Simulation summary

## NbMoSe4 (P-6m2), Cr substituting for Mo, 1 in 4
rev-vdW-DF2 results
remark: doubtful
lattice parameter a: 3.367 Å
c: 12.86 Å
mean dopant–neighbour distance over the 6 closest atoms: 2.479 Å
volume change per atom: -0.970 %

## SnSi$_{7}$C$_{8}$ (Cm), point defect N$_{C}$ (site 8 of 8), 6.25% N-doped
r²SCAN results
lattice parameter a: 21.22 Å
lattice parameter b: 3.134 Å
c: 5.438 Å
mean dopant–neighbour distance over the 4 closest atoms: 1.950 Å
volume change per atom: -0.434 %

## Cs$_{2}$IBr (P4/mmm), point defect Te$_{Br}$, substitution level 1/8
PBEsol results
lattice parameter a: 5.286 Å
c: 7.475 Å
mean dopant–neighbour distance over the 6 closest atoms: 3.864 Å
volume change per atom: 1.008 %

## HfZrN2 (P-3m1), Bi substituting for Hf, 1 in 8
PBEsol results
lattice parameter a: 3.169 Å
c: 10.91 Å
mean dopant–neighbour distance over the 6 closest atoms: 2.431 Å
volume change per atom: 2.515 %

## HfZrO4 (I41/a)
PBEsol results
lattice parameter a: 5.054 Å
c: 10.31 Å
mass density: 8.421 g/cm^3
mean distance to the closest neighbouring atom: 2.064 Å
mean separation ⟨d⟩ between hafnium and its 4 closest neighbors: 2.084 Å

## ZnPb$_{3}$O$_{4}$ (P4mm)
PBE+D3(BJ) results
lattice parameter a: 4.018 Å
c: 9.101 Å

## GeSi3H, sheet
PBEsol results
lattice parameter a: 3.869 Å
lattice parameter b: 6.685 Å
vertical height h between the lowest and highest atoms: 13.49 Å

## ScInN2 (Pmm2), C substituting for N (site 5 of 6), 16.7% C
r²SCAN results
lattice parameter a: 3.239 Å
lattice parameter b: 4.683 Å
c: 9.746 Å
mean dopant–neighbour distance over the 6 closest atoms: 2.334 Å
volume change per atom: 1.880 %

## TiSnGe2O8 (No. 65)
PBEsol results
lattice parameter a: 6.426 Å
lattice parameter b: 6.487 Å
c: 5.964 Å

## TaW$_{2}$CN$_{2}$ (Amm2)
PBE results
lattice parameter a: 2.858 Å
lattice parameter b: 8.783 Å
c: 5.076 Å
mass density: 15.34 g/cm^3
mean distance to the closest neighbouring atom: 2.207 Å
closest atom–atom distance: 2.198 Å

## monoclinic MoTe$_{2}$
PBE+D3(BJ) results
lattice parameter a: 6.337 Å
lattice parameter b: 3.469 Å
c: 13.27 Å
mass density: 8.018 g/cm^3
mean distance to the closest neighbouring atom: 2.729 Å
angle β between the conventional lattice vectors a and c: 94.05 deg
measured: a = 6.339, b = 3.466, c = 13.844 Å (1T' monoclinic, X-ray diffraction, on the paper's own axes), density = 7.67 g/cm³ (β, monoclinic)

## AuCr$_{2}$GaO$_{4}$ (C2/m), point defect Rh$_{Cr}$, (001) biaxial strain ε$_{∥}$ = -1% (ordered-cell indexing), 25% Rh
PBEsol results
remark: not the ground state
lattice parameter a: 12.50 Å
lattice parameter b: 2.898 Å
c: 5.107 Å
mean dopant–neighbour distance over the 6 closest atoms: 2.018 Å
volume change per atom: 1.015 %

## In$_{3}$P$_{2}$Sb (P3m1)
r²SCAN results
lattice parameter a: 4.325 Å
c: 10.65 Å

## LaTiSi$_{2}$ (Pmc2$_{1}$), point defect Nb$_{Ti}$, 25% Nb-doped
PBE results
lattice parameter a: 3.732 Å
lattice parameter b: 6.314 Å
c: 7.208 Å
mean dopant–neighbour distance over the 6 closest atoms: 2.685 Å
volume change per atom: -0.097 %

## A-type Y$_{2}$O$_{3}$ (P$\bar{3}$m1), point defect Sc$_{Y}$, substitution level 1/18
PBE results
lattice parameter a: 3.658 Å
c: 5.903 Å
mean dopant–neighbour distance over the 7 closest atoms: 2.386 Å
volume change per atom: -0.606 %

## TaNbRu$_{2}$ (P4/mmm)
PBE results
lattice parameter a: 3.061 Å
c: 6.861 Å

## In5N2As3 (Cm)
PBEsol results
lattice parameter a: 6.861 Å
lattice parameter b: 3.961 Å
c: 16.82 Å

## hexagonal close-packed Tb
PBE results
remark: not the ground state
lattice parameter a: 3.600 Å
c: 5.784 Å
mass density: 8.132 g/cm^3
mean distance to the closest neighbouring atom: 3.561 Å
closest atom–atom distance: 3.561 Å
measured: a = 3.599, c = 5.696 Å, density = 8.3 g/cm³ (293 K)

## Si$_{4}$C$_{3}$Ge (Pm), point defect B$_{Si}$ (next to 4 C), substitution level 1/16
PBEsol results
lattice parameter a: 5.388 Å
lattice parameter b: 3.132 Å
c: 5.765 Å
mean dopant–neighbour distance over the 4 closest atoms: 1.821 Å
volume change per atom: -2.301 %

## Au3AgIn (P3m1), Sn substituting for In, 1 in 6
PBE results
lattice parameter a: 4.614 Å
c: 5.711 Å
mean dopant–neighbour distance over the 11 closest atoms: 3.108 Å
volume change per atom: 0.006 %

## Zn$_{2}$GeO$_{4}$ (I$\bar{4}$2d)
PBEsol results
lattice parameter a: 7.126 Å
c: 6.628 Å
mass density: 5.276 g/cm^3
mean distance to the closest neighbouring atom: 1.822 Å
closest atom–atom distance: 1.769 Å
measured: Zn2GeO4 (R-3): density = 4.823 g/cm³

## InGaPSb (P3m1)
PBEsol results
lattice parameter a: 4.225 Å
c: 6.959 Å
mass density: 5.206 g/cm^3
mean distance to the closest neighbouring atom: 2.482 Å
closest atom–atom distance: 2.368 Å

## Cu$_{4}$Al$_{3}$ (R$\bar{3}$m), point defect Ge$_{Al}$ (next to 9 Al and 3 Cu), 16.7% Ge-doped
PBEsol results
lattice parameter a: 2.692 Å
c: 44.78 Å
mean dopant–neighbour distance over the 12 closest atoms: 2.747 Å
volume change per atom: 1.086 %

## K$_{2}$Ga$_{3}$ (I4/mmm)
r²SCAN results
lattice parameter a: 6.100 Å
c: 14.68 Å
measured: a = 6.138, c = 14.815 Å (X-ray diffraction)